Computed values

* SnMoS3Se in P3m1, no. 156, under an applied pressure of 6 GPa: PBE+D3(BJ) unit cell dimension a 3.337 angstrom, c 11.32 angstrom, ρ 5.929 g cm⁻³, mean distance to the closest neighbouring atom 2.495 angstrom
* ScBiFe2O6 in R3, spins alternating (0001) planes: LDA unit cell dimension a 5.295 angstrom, c 13.48 angstrom, ρ 7.028 g cm⁻³, mean distance to the closest neighbouring atom 1.974 angstrom
* Ge5Si in Imm2, no. 44: r²SCAN unit cell dimension a 3.983 angstrom, b lattice parameter 11.94 angstrom, c 5.627 angstrom, ρ 4.854 g cm⁻³, mean distance to the closest neighbouring atom 2.420 angstrom, shortest Si nearest-neighbour distance 2.401 angstrom
* La5CrSn3 in P63/mcm: GGA-PBE unit cell dimension a 9.803 angstrom, c 6.804 angstrom
* HfPtS2Se2 in P3m1, +1% uniaxial strain along [1-100]: r²SCAN+D3(BJ) unit cell dimension a 3.672 angstrom, c 23.16 angstrom, ρ 7.359 g cm⁻³, mean distance to the closest neighbouring atom 2.508 angstrom, shortest S nearest-neighbour distance 2.424 angstrom, distance from sulfur to the furthest atom in its first coordination sphere 2.541 angstrom
* W3MoSe4Te4 in P3m1, no. 156: rev-vdW-DF2 unit cell dimension a 3.416 angstrom, c 27.20 angstrom, ρ 8.900 g cm⁻³, mean distance to the closest neighbouring atom 2.629 angstrom
* Ru2ClBr5 in Amm2, no. 38, -1% [100] uniaxial strain: PBE+D3(BJ) unit cell dimension a 5.736 angstrom, b lattice parameter 11.12 angstrom, c 6.335 angstrom, ρ 5.236 g cm⁻³, mean distance to the closest neighbouring atom 2.447 angstrom, shortest Br nearest-neighbour distance 2.485 angstrom
* Zn2SSe in P3m1, no. 156, (0001) biaxial strain, ε = +2%: GGA-PBE unit cell dimension a 4.024 angstrom, c 19.16 angstrom, ρ 4.483 g cm⁻³, mean distance to the closest neighbouring atom 2.408 angstrom, shortest Zn nearest-neighbour distance 2.356 angstrom, distance from zinc to the furthest atom in its first coordination sphere 2.486 angstrom
* SnPbSi6 in R3m, no. 160, (0001) biaxial strain, ε = -0.5%: GGA-PBE unit cell dimension a 8.177 angstrom, c 9.978 angstrom, ρ 4.262 g cm⁻³, mean distance to the closest neighbouring atom 2.457 angstrom, shortest Pb nearest-neighbour distance 2.615 angstrom, distance from lead to the furthest atom in its first coordination sphere 2.760 angstrom
* KMgSb in P4/nmm, no. 129: GGA-PBEsol unit cell dimension a 4.774 angstrom, c 8.168 angstrom, ρ 3.304 g cm⁻³, mean distance to the closest neighbouring atom 3.133 angstrom; vs measured: a = 4.812, c = 8.202 Å
* Ir2Pt2GeSi3 in Pm: r²SCAN unit cell dimension a 5.495 angstrom, b lattice parameter 3.574 angstrom, c 6.115 angstrom, ρ 12.88 g cm⁻³, mean distance to the closest neighbouring atom 2.412 angstrom, angle β between the conventional lattice vectors a and c 90.13 °
* stannous oxide (SnO), nanosheet: GGA-PBEsol unit cell dimension a 3.782 angstrom, mean distance to the closest neighbouring atom 2.228 angstrom, geometric thickness (center to center of the outermost atoms) 2.355 angstrom, shortest O nearest-neighbour distance 2.228 angstrom, distance from oxygen to the furthest atom in its first coordination sphere 2.228 angstrom
* CaCu5-type LaCu5 in P6/mmm: r²SCAN unit cell dimension a 5.145 angstrom, c 4.075 angstrom, ρ 8.116 g cm⁻³, mean distance to the closest neighbouring atom 2.596 angstrom; vs measured: a = 5.17, c = 4.12 Å (Zn5Ca type)
* BaMnSb2 in I4/mmm, -1.5% uniaxial strain along [110]: GGA-PBE unit cell dimension a 4.439 angstrom, c 24.77 angstrom, ρ 5.933 g cm⁻³, mean distance to the closest neighbouring atom 3.040 angstrom, shortest Mn nearest-neighbour distance 2.732 angstrom, distance from manganese to the furthest atom in its first coordination sphere 2.732 angstrom; vs measured: unstrained BaMnSb2 (I4/mmm): a = 4.53, c = 24.34 Å (diffraction)
* Cu2ScAlO4 in C2/m, no. 12, +0.5% [010] uniaxial strain: r²SCAN unit cell dimension a 11.45 angstrom, b lattice parameter 3.045 angstrom, c 5.295 angstrom, ρ 4.785 g cm⁻³, mean distance to the closest neighbouring atom 1.881 angstrom, shortest Cu nearest-neighbour distance 1.844 angstrom
* Pb2ZrSnO6 in Pmm2, no. 25: GGA-PBEsol unit cell dimension a 4.105 angstrom, b lattice parameter 8.166 angstrom, c 4.189 angstrom, ρ 8.518 g cm⁻³, mean distance to the closest neighbouring atom 2.126 angstrom